1. Al3In5N8 (Cm), neutral vacant indium site (Va_In) (site 3 of 5), 32-atom simulation cell: HSE06 net spin moment of the cell 3 μB, largest spin moment on one atom 0.581 μB
2. BeZnO2 (Cm): PBE density 4.715 g/cm³, mean distance to the nearest neighbour 1.744 Å, lattice constant a 5.200 Å, lattice constant b 8.986 Å, lattice constant c 4.811 Å, β of the conventional cell 90.02 °
3. Ag3Mg (I4/mmm), copper on the magnesium site (Cu_Mg), 1 out of 8: PBEsol substitution energy 1.10 eV
4. rock-salt ScN (Fm-3m), (001) surface, 6.8 Å film: HSE03 calculated smallest direct gap 1.008 eV; vs experiment: bulk ScN (rock-salt, Fm-3m): smallest direct gap = 2.1 eV
5. MnP-type nickel monosilicide (Pnma), (001) surface, t_film = 5.6 Å: RPBE work function 4.09 eV; vs experiment: NiSi (Pnma): work function = 4.84 eV (approximate value)
6. ZrAlC2 (P4/mmm), (110) surface, 6.8 Å film: PBEsol surface energy 1.29 J/m²
7. HfO4Zr (P2/c), (001) surface, t_film = 10.6 Å: PBEsol calculated band gap 3.33 eV
8. CoAl4 (R-3m), Mn substituting for Co, 25% Mn: rSCAN density of states within about 0.4 eV of the Fermi level 0.413 states/eV per atom, spin polarisation near the Fermi level -8.57 %, net spin moment of the cell 5.34 μB, largest spin moment on one atom 3.336 μB
9. 1T'-molybdenum(IV) telluride, sheet, 1L nanosheet: PBE+D3(BJ) formation energy -0.13 eV per atom
10. AlBNP (P-6m2), neutral vacant phosphorus site (Va_P), 48-atom simulation cell: PBE+D3(BJ) mean outward shift of the defect site's first shell of neighbours -0.307 Å, largest shift of a host atom 0.307 Å
11. BiSbS3 (R3m), sheet, 2 layers: HSE06@PBE calculated band gap 1.07 eV
12. zinc-blende indium(III) phosphide, neutral antisite phosphorus on the indium sublattice (P_In), supercell size: 32 atoms, chemical potential limit: In-rich: PBE+D3 (remark: doubtful: it includes the strain energy of another functional's geometry) formation energy 2.56 eV
13. boron nitride (F-43m): r2SCAN+rVV10 calculated widest gap near the Fermi level 4.963 eV, calculated gap between filled and empty levels 4.963 eV; vs experiment: band gap = 6.4 eV (zincblende, 300 K, indirect)
14. TlZr3 (Pm-3n), bismuth on the thallium site (Bi_Tl), 1 out of 8: PBE density of states within about 0.4 eV of the Fermi level 1.028 states/eV per atom
15. BiO2ScSe (Cmcm): PBEsol volume 16.6 Å³ per atom
16. SeTeW, sheet: PBEsol (remark: doubtful) electron affinity 3.87 eV
17. zirconium orthogermanate (P2_1/c): PBE volume 10.5 Å³ per atom; vs experiment: ZrGeO4 (I41/a): volume = 10.41 Å³/atom (diffraction)
18. Al4NiRu3 (Im-3m): PET-OMat-S (machine-learned potential) bulk modulus 188 GPa
19. Ag3Zn (P6_3/mmc), neutral antisite silver on the zinc sublattice (Ag_Zn), supercell size: 24 atoms, chemical potential limit: Ag-rich: PBEsol formation energy 0.04 eV
20. zinc-blende SiGe (F-43m), (110) surface, 4.0 Å film, hydrogen-capped: HSE06@PBE calculated smallest direct gap 2.845 eV
21. AlGa3InP5 (R3m), (11-20) surface, t_film = 5.9 Å: PBEsol ionization energy 5.45 eV
22. C5NTi6 (C2/m), arsenic on the carbon site (As_C) (site 1 of 3), 1 out of 15: LDA density of states within about 0.4 eV of the Fermi level 0.232 states/eV per atom
23. wurtzite AlN (P63mc), (10-10) surface, 13.5 Å film: HSE06@PBE ionization energy 6.57 eV; vs experiment: AlN (P63mc): ionisation energy = 9.5 eV (air-exposed epitaxial film, unchanged after sputter and anneal, synchrotron ARUPS)
24. Hf2N5Ti2Zr (Imm2): PBE formation energy -1.72 eV per atom